Computed values

## monoclinic CAsF₅N₂OSe₂ (space group #14)
vdW-DF results
volume: 17 Å³ per atom

## trigonal SnZrHfSe₆ (space group #156), pressure: 0.5 GPa
DFT-PBEsol results
volume: 24 Å³ per atom

## BaTiS3 (space group P3m1)
DFT-PBEsol results
volume: 23 Å³ per atom
experimental value: BaTiS3 (P63/mmc): volume 22.92 Å³/atom (diffraction)

## orthorhombic SnMg₃Ag₂Zr₂ (space group #69)
SevenNet-0 (machine-learned potential) results
volume: 21 Å³ per atom

## Ba2Mg4Au2ZnCd (space group P4mm)
HSEsol results
volume: 26 Å³ per atom

## Sn4Ge2Se3Te3 (space group P2/m), +0.5% biaxial strain in the (001) plane
DFT-PBEsol results
volume: 27 Å³ per atom

## Cs2AgBiBr6 (space group Fm-3m), +2.4% biaxial strain in the (001) plane
DFT-PBEsol results
volume: 36 Å³ per atom

## ilmenite cadmium metatitanate (space group #148), pressure: 6 GPa
DFT (LDA) results
volume: 11 Å³ per atom
experimental value: CdTiO3 (R-3) at ambient pressure: volume 11.85 Å³/atom (diffraction)

## tetragonal Al₄IrRh₃ (space group #123)
PET-MAD-S 1.6 (machine-learned potential) results
volume: 13 Å³ per atom

## rhombohedral Sn₂NiCoIn₂ (space group #160), (11-20) in-plane biaxial strain of +1.6%
DFT (LDA) results
volume: 19 Å³ per atom

## monoclinic C₁₈H₁₅NO₂ (space group #4)
HSE06+D3 results
volume: 9 Å³ per atom
experimental value: volume 9.53 Å³/atom (193 K, diffraction)

## orthorhombic NiPtMoV (space group #47)
DFT-PBEsol results
volume: 13 Å³ per atom